- In₂Ba₃O₆ (I4/mmm, no. 139), -0.8% biaxial strain in the (001) plane: DFT (r2SCAN) median optical excitation energy 8.197 eV, E(ε) − E(0) 1.721 meV atom⁻¹, average in-plane normal stress (+ tensile, − compressive) -1.755 GPa
- Zn₅Cd₃Te₈ (R3m, no. 160): PET-OMAD-S+D3(BJ) (machine-learned potential) single-crystal elastic constant C44 16.49 GPa, polycrystalline Poisson's ratio ν (Hill average) 0.332, polycrystalline longitudinal sound velocity 3.547 km s⁻¹, S-wave velocity of the polycrystalline material 1.779 km s⁻¹, elastic-constant Debye temperature TD 193.1 K
- Al₆PdCo₅ (Cmmm, no. 65), +1.5% uniaxial strain along [010]: DFT (PBEsol) atomic volume 11.8 A^3/atom
- Ga₂Al₃N₅ (I4̄m2, no. 119): DFT (PBEsol) single-crystal elastic constant C33 276.0 GPa, single-crystal elastic constant C44 167.6 GPa, polycrystalline Poisson's ratio ν (Hill average) 0.258, empirically predicted hardness HV 17.14 GPa, polycrystalline longitudinal sound velocity 8.840 km s⁻¹, S-wave velocity of the polycrystalline material 5.049 km s⁻¹
- GaNiZr₄N₂ (P6̄m2, no. 187), -1.5% biaxial strain in the (0001) plane: MACE-MPA-0 (machine-learned potential) atomic volume 15.3 A^3/atom
- Ge (germanium) (C2/m, no. 12): GFN1-xTB (tight binding) atomic volume 25.2 A^3/atom [expt.: Ge (Fd-3m): volume = 22.64 Å³/atom (298 K, diffraction)]
- GaV₂S₄ (I4₁/amd, no. 141), +2% uniaxial strain along [110], other dimensions held: hybrid DFT (HSE06) (remark: doubtful: the run may have ended in a false, metastable or unconverged electronic or spin state) density of states N(E) averaged over approximately EF ± 0.4 eV 0.178 states/eV per atom
- Ag₃GeTe₄ (Pmn2₁, no. 31): hybrid DFT (HSE06) calculated bandgap 0.00 eV
- Ti2MnFe (P4/mmm), P4/mmm order with 33% unlike pairs: DFT (LDA) (remark: doubtful) atomic volume 12.1 A^3/atom
- SnAl₄Sb₂Se (I4̄2m, no. 121): hybrid DFT (HSE06) me* 0.19 m0
- ScZn₂LiO₄ (I4̄2m, no. 121), on the lattice of LiZn2GaO4: DFT (PBEsol) single-crystal elastic constant C33 146.9 GPa, single-crystal elastic constant C44 49.27 GPa, polycrystalline Poisson's ratio ν (Hill average) 0.402, polycrystalline longitudinal sound velocity 6.155 km s⁻¹, S-wave velocity of the polycrystalline material 2.496 km s⁻¹, elastic-constant Debye temperature TD 374.8 K
- CdZnSiO4 (P2/m): hybrid DFT (HSE06) strong-absorption onset (α = 10 μm⁻¹) 4.761 eV, optical reflectance for 589 nm light 10.24 %, real refractive index (589 nm) 1.941, extinction coefficient at 589 nm 0.000, real refractive index (193 nm) 2.051, extinction coefficient at 193 nm 0.446